| compound | symmetry | system | method | remark | highest-frequency Γ mode without LO–TO splitting [1/cm] | experiment |
|---|---|---|---|---|---|---|
| 2H-WSe2 | P63/mmc | - | r²SCAN+D3(BJ) | without LO-TO splitting | 311 | highest zone-centre phonon 310 cm⁻¹ (resonant Raman scattering) |
| Pd₅SnSe₂ | I4/mmm, tetragonal | +3% equibiaxial strain in (001), other strain components zero | rVV10 | without LO-TO splitting | 192 | - |
| stannite-type Cu₂ZnGeS₄ | - | - | PBEsol | without LO-TO splitting | 368 | - |
| Ca₂AgSi | Fm3̄m, cubic | - | r2SCAN | without LO-TO splitting | 218 | - |